DFT results

Task: estimate the DFT-PBEsol result for ordered RaBa0.5Sr1.5Se3 (Cm, #8) (remark: doubtful: it relaxed to a cell whose proportions differ from the given one's by over 8%).
Answer: formation energy from the elements -2.00 eV atom⁻¹

Q: What does hybrid DFT (HSE06) give for ordered Hf2In0.5Ga0.5 (C2/m, #12)?
A: The formation energy from the elements is -0.28 eV atom⁻¹.

Q: What does DFT-PBEsol give for LaRh2AsP (I4mm, #107)?
A: The formation energy from the elements is -1.04 eV atom⁻¹.

Q: What does SCAN+rVV10 give for TiWSe2Te2 (P3m1)?
A: The formation energy from the elements is -0.56 eV atom⁻¹.

Q: What does PBEsol+D3(BJ) give for LaBiAl2O6 (I4mm, #107) (remark: doubtful: it includes the strain energy of another functional's geometry)?
A: The formation energy from the elements is -2.90 eV atom⁻¹.

Q: What does SevenNet-0 (machine-learned potential) give for SrRhGe2Si (I4mm, #107)?
A: The formation energy from the elements is -0.62 eV atom⁻¹.

Task: estimate the DFT (r2SCAN) result for AlInSbBi (Pmm2, #25).
Answer: formation energy from the elements -0.13 eV atom⁻¹

Q: What does SCAN give for BaBe2Sb2 (I4/mmm, #139)?
A: The formation energy from the elements is -0.39 eV atom⁻¹.

Q: What does hybrid DFT (HSE06) give for ordered Cd0.25Zn0.75Se0.5Te0.5 (Cm, #8)?
A: The formation energy from the elements is -0.71 eV atom⁻¹.

Task: estimate the r2SCAN+rVV10 result for In2BAlSb2P2 (P1, #1) (remark: doubtful: it includes the strain energy of another functional's geometry).
Answer: formation energy from the elements -0.16 eV atom⁻¹

Q: What does DFT (LDA) give for ordered In0.5Ga1.5Se2Te (Cm, #8) (remark: doubtful: it includes the strain energy of another functional's geometry)?
A: The formation energy from the elements is -0.40 eV atom⁻¹.

In experiments on SeO2 (P42/mbc), the formation enthalpy is -225.1 kJ/mol (298 K).
Q: What does SevenNet-0 (machine-learned potential) give for SeO2 (Ama2) (remark: doubtful: it relaxed to a cell whose proportions differ from the given one's by over 8%)?
A: The formation energy from the elements is -0.72 eV atom⁻¹.

Q: What does DFT (r2SCAN) give for stannite copper cobalt tin sulfide (remark: not the ground state)?
A: The formation energy from the elements is -0.49 eV atom⁻¹.

Task: estimate the r2SCAN+D3(BJ) result for SiGe5P6 (Cm, #8).
Answer: formation energy from the elements -0.03 eV atom⁻¹

Task: estimate the optB88-vdW result for SnHgS2 (R3m).
Answer: formation energy from the elements -0.43 eV atom⁻¹

Q: What does DFT (r2SCAN) give for LaZnAsO (R-3m) (remark: doubtful: it includes the strain energy of another functional's geometry)?
A: The formation energy from the elements is -2.09 eV atom⁻¹.

Task: estimate the optPBE-vdW result for HfW2S6 (P-31m, #162).
Answer: formation energy from the elements -0.96 eV atom⁻¹

Task: estimate the MS-B86bl result for Rb2CuBr3Cl (Amm2, #38) (remark: not the ground state; doubtful: it includes the strain energy of another functional's geometry).
Answer: formation energy from the elements -1.21 eV atom⁻¹

When CaAl2O4 (P21/c) is measured, the formation enthalpy is -2320 kJ/mol (298 K, thermochemical tables).
Task: estimate the MS2 result for CaAl2O4 (monocalcium aluminate) (P6_322, #182).
Answer: formation energy from the elements -3.11 eV atom⁻¹

Q: What does hybrid DFT (HSE06) give for Ca3Zr2TiN6 (C2/m, #12)?
A: The formation energy from the elements is -1.54 eV atom⁻¹.

Q: What does PET-OMat-S (machine-learned potential) give for ScNb2Si (P4/mmm, #123)?
A: The formation energy from the elements is -0.27 eV atom⁻¹.

Q: What does hybrid DFT (HSE06) give for BaAsF (Cmcm)?
A: The formation energy from the elements is -2.46 eV atom⁻¹.

Task: estimate the MACE-MPA-0 (machine-learned potential) result for Cu3AlGa2O6 (C2/m, #12).
Answer: formation energy from the elements -1.70 eV atom⁻¹

Q: What does DFT (r2SCAN) give for Cu4Co4Pt2MnNi (I4/mmm)?
A: The formation energy from the elements is 0.00 eV atom⁻¹.